Calculated properties

crystal, symmetry, functional, mean plasma frequency [eV], observed
Ti9Ge7, I-42m, "r2SCAN, from the Fermi surface", 2.00, -
rock-salt GeAs, -, "r2SCAN, from the Fermi surface", 10.26, -
DyNiSb2, P4/nmm, "r2SCAN, from the Fermi surface", 4.11, -
Pt5Si3, C2/m, "r2SCAN, from the Fermi surface", 3.76, -
Sb5Te4, P-3m1, "r2SCAN, from the Fermi surface", 4.01, -
In3Br4, Pm-3m, "r2SCAN+rVV10, from the Fermi surface", 3.31, -
PaRuGe, Cmcm, "r2SCAN, from the Fermi surface", 2.60, -
CsNi2P2, I4/mmm, "r2SCAN, from the Fermi surface", 4.69, -
Ta7Nb11Te24, Pm, "r2SCAN, from the Fermi surface", 1.74, -
ScPb3, Pm-3m, "r2SCAN, from the Fermi surface", 6.58, -
WOs, Pmma, "r2SCAN, from the Fermi surface", 6.36, -
Lu2CN, P4/mmm, "r2SCAN, from the Fermi surface", 5.45, -
YFe4P12, Im-3, "r2SCAN, from the Fermi surface", 1.60, -
CsTa3Te3, P63/m, "r2SCAN, from the Fermi surface", 2.24, -
Dy6MgSc2HfSe11S3, P2/m, "r2SCAN+rVV10, from the Fermi surface", 1.69, -
rock-salt TaC, -, "r2SCAN, from the Fermi surface", 8.48, plasma energy = 7.9 eV (fit to optical phase data)
ZrTi2, P6/mmm, "r2SCAN, from the Fermi surface", 2.63, -
Y2ZrB6, P6/mmm, "r2SCAN, from the Fermi surface", 4.90, -
HgCdZn, Ama2, "r2SCAN+rVV10, from the Fermi surface", 7.22, -
Sc6OsTe2, P-62m, "r2SCAN+rVV10, from the Fermi surface", 1.73, -
CaIn3F8, Pm-3m, "r2SCAN+rVV10, from the Fermi surface", 2.52, -
LiAg2Sb, Fm-3m, "r2SCAN, from the Fermi surface", 2.94, -
Ti2Ni2Cd, P4/mbm, "r2SCAN, from the Fermi surface", 3.81, -
WRe3C2, P-6m2, "r2SCAN, from the Fermi surface", 3.99, -
L12 ScGa3, Pm-3m, "r2SCAN, from the Fermi surface", 7.16, -
NaYTiNbO6, P21, "r2SCAN+rVV10, from the Fermi surface", 1.50, -
MgHf3N4, Pm-3m, "r2SCAN, from the Fermi surface", 6.71, -
KAu8Ga14, I4mm, "r2SCAN+rVV10, from the Fermi surface", 5.13, -
Cu4BeP2, Ibam, "r2SCAN, from the Fermi surface", 2.02, -
L12 Cu3Al, Pm-3m, "r2SCAN, from the Fermi surface", 9.27, -
SrTaN2, R-3m, "r2SCAN, from the Fermi surface", 5.10, -
Cu3Ga3Al, P-3m1, "r2SCAN, from the Fermi surface", 6.74, -